Calculated properties

At the PBEsol level, Ag5Cu2 (space group R-3m) shows a K0 of 128 GPa.
According to PET-OMat-S+D3(BJ) (machine-learned potential), HfZrSSe3 (space group Cm) has a K0 of 38 GPa.
According to PBEsol, BaCuSO (space group Pmmm) has a K0 of 73 GPa.
According to MACE-MPA-0 (machine-learned potential), Mg2Y4MnCrB2 (space group I4/mmm) has a K0 of 51 GPa.
At the r2SCAN level, Na4NpO5 (space group I4/m) (remark: doubtful) shows a K0 of 56 GPa.
In experiments on Sb2SeTe2 (R-3m), the bulk modulus is 44 GPa (powder, high-pressure X-ray diffraction). At the rVV10 level, Sb2SeTe2 (space group P-1) shows a K0 of 35 GPa.
According to PBEsol, Zr3TiRh4 (space group P4/mmm) has a K0 of 184 GPa.
According to EAM (force field), PtAu5Ag4 (space group P4/mmm) has a K0 of 142 GPa.
According to PBEsol, Mn2Al5Ga (space group Cmmm) has a K0 of 125 GPa.
At the rVV10 level, Lu2PbCl2 (space group R-3m) shows a K0 of 27 GPa.
According to PBEsol, MnIr2Ni6 (space group P-1) (remark: not the ground state) has a K0 of 247 GPa.
At the HSE06 level, Ag2In2STeSe2 (space group C2) shows a K0 of 47 GPa.
At the r2SCAN level, CoAuCu4Sn6 (space group P-3m1) shows a K0 of 97 GPa.
At the PBEsol level, LaAuAsH (space group P3m1) shows a K0 of 89 GPa.
According to r2SCAN, Pd2Au2Zn (space group Fmmm) has a K0 of 160 GPa.
According to MACE-MPA-0+D3(BJ) (machine-learned potential), Ti4Fe3RuAl8 (space group P-43m) has a K0 of 188 GPa.
At the Stillinger-Weber (force field) level, CdHgZn3S5 (space group Pm) shows a K0 of 84 GPa.
According to SevenNet-0 (machine-learned potential), SrHN (space group Cmcm) (remark: doubtful: the cell is unstable against strain in DFT) has a K0 of 40 GPa.
According to PBEsol, Y2ScAg3S6 (space group P31m) has a K0 of 74 GPa.
According to PBEsol, Y3Ru2Au (space group P4/mmm) has a K0 of 113 GPa.
According to SevenNet-l3i5 (machine-learned potential), IrCo2AgAl4 (space group R-3m) has a K0 of 159 GPa.
At the r2SCAN level, FeRhNi2 (space group P4/mmm) shows a K0 of 218 GPa.
According to PET-OMAD-S (machine-learned potential), Sc3RuPt2 (space group P-3m1) (remark: doubtful: the cell is unstable against strain in DFT) has a K0 of 143 GPa.
According to Stillinger-Weber (force field), Cd2ZnHg5S6Se2 (space group P1) has a K0 of 64 GPa.
At the PET-OMat-S (machine-learned potential) level, Ga3BN2P2 (space group P3m1) shows a K0 of 119 GPa.
According to PBEsol, TiW2CrN2 (space group P4mm) has a K0 of 329 GPa.
According to PBEsol, MnFe6Pt3Ni4 (space group P4mm) has a K0 of 210 GPa.
According to PBEsol, Fr2TaCl6 (space group Fm-3m) has a K0 of 11 GPa.
At the PBEsol level, La3FeC3 (space group Cmcm) shows a K0 of 96 GPa.
At the LDA level, GaAlSeS (space group P3m1) shows a K0 of 33 GPa.
According to HSE06, RhPt4Cu7 (space group P-3m1) has a K0 of 190 GPa.
At the MACE-MPA-0 (machine-learned potential) level, Ta3Nb5 (space group P4/mmm) shows a K0 of 170 GPa.